Rb4Ru3Cl12 (R-3m); r2SCAN+rVV10; calculated density 3.72 g cm⁻³; signed distance to the hull of all other phases (positive above) 12 meV atom⁻¹; energy of cohesion 3.55 eV atom⁻¹
MoO(P2O7) (No. 1); r2SCAN+U; E_f -2.17 eV atom⁻¹
Rb7Pt6Sb4 (No. 166); r2SCAN+rVV10; magnetic moment per atom 0.00 μB/atom
MgZn2P2 (No. 164); r2SCAN+rVV10; E_f -0.48 eV atom⁻¹
KCaSb (F-43m); HSE06; calculated lowest direct bandgap 2.31 eV
Li2MnVO4 (No. 10); r2SCAN+U (remark: the magnetic order is undecided); maximum on-site magnetic moment 4.03 μ_B; saturation magnetisation μ_0M_s 0.94 T; min(E_non-FM) − E_FM 1 meV per magnetic atom
Rb2CuInI6 (No. 1); HSE06; calculated band gap E_g 1.46 eV
KAlTe2 (No. 15); HSE06; V/N 36.3 Å³/atom
Li2MnOSe (No. 74); r2SCAN; calculated density 4.13 g cm⁻³; signed distance to the hull of all other phases (positive above) -5 meV atom⁻¹; energy of cohesion 3.97 eV atom⁻¹
BN (No. 216); r2SCAN; modulus of rigidity (G) 403 GPa; E 901 GPa; vs measured: shear modulus 410 GPa (zincblende, ceramic, resonance ultrasound spectroscopy with micromechanics correction), Young's modulus 847 GPa (cubic)
Li3VO4 (No. 63); r2SCAN+U; magnetic moment per atom 0.00 μB/atom
CaLaF5 (P4/mmm); r2SCAN; magnetic moment per atom 0.00 μB/atom
NaRa2IO6 (No. 194); r2SCAN; relative mass loss Δm/m_0 for the first O2 release step 9.2 %
chalcopyrite TlAgSe2; HSE06; calculated band gap E_g 0.00 eV; vs measured: TlAgSe2 (phase not stated): band gap 0.7 eV
kesterite Ag2ZnSnTe4; r2SCAN+rVV10; E_f -0.23 eV atom⁻¹
MnNi6Ge6 (P6/mmm); r2SCAN; E_f -0.21 eV atom⁻¹
Hg4S3 (No. 5); r2SCAN; E_f -0.19 eV atom⁻¹
NaGa4Br5 (No. 63); r2SCAN+rVV10; magnetic moment per atom 0.00 μB/atom
ordered CsI0.8Br0.2 (No. 83); the RPA on the volume (on PBEsol's orbitals); V_0 (RPA) 45.19 Å³/atom
U5P2S3 (No. 166); r2SCAN; magnetic moment per atom 1.31 μB/atom
MgVF6 (No. 2); r2SCAN+U fit to orders, Monte Carlo; T_C (energy-mapping method) 2 K
Li5Cr3O8 (No. 22); r2SCAN+U; calculated density 3.96 g cm⁻³; signed distance to the hull of all other phases (positive above) 30 meV atom⁻¹; electronic DOS g(E_F) 0.21 per eV per atom
IrBrF5 (P-1); r2SCAN; calculated band gap E_g 0.71 eV
Heusler Ni2MnSn (No. 225); PBE; V/N 13.9 Å³/atom; vs measured: volume 13.91 Å³/atom (diffraction)
Gd(OH)2Cl (No. 11); r2SCAN+rVV10; calculated band gap E_g 4.73 eV
Ca2Be2AsP3 (Pm); HSE06; calculated band gap E_g 0.14 eV
Li2CrVO4 (No. 12), start: r²SCAN; DFT (r2SCAN); starting DFT (r2SCAN) gap for G0W0 0.54 eV
WOsB (No. 12); r2SCAN; magnetic moment per atom 0.00 μB/atom
CaCo2O4 (No. 63); r2SCAN+U; calculated density 5.06 g cm⁻³; signed distance to the hull of all other phases (positive above) 106 meV atom⁻¹
TiMn2Pt (No. 216); PBE; calculated density 10.53 g cm⁻³; signed distance to the hull of all other phases (positive above) 180 meV atom⁻¹; energy of cohesion 4.95 eV atom⁻¹; electronic DOS g(E_F) 1.04 per eV per atom
LiScGeO4 (No. 91); r2SCAN; magnetic moment per atom 0.00 μB/atom
thortveitite-type Mn2As2O7; PBEsol+DMFT at 600 K; magnetic-ion share of the DOS at whichever edge of that gap has the smaller share 0.0 %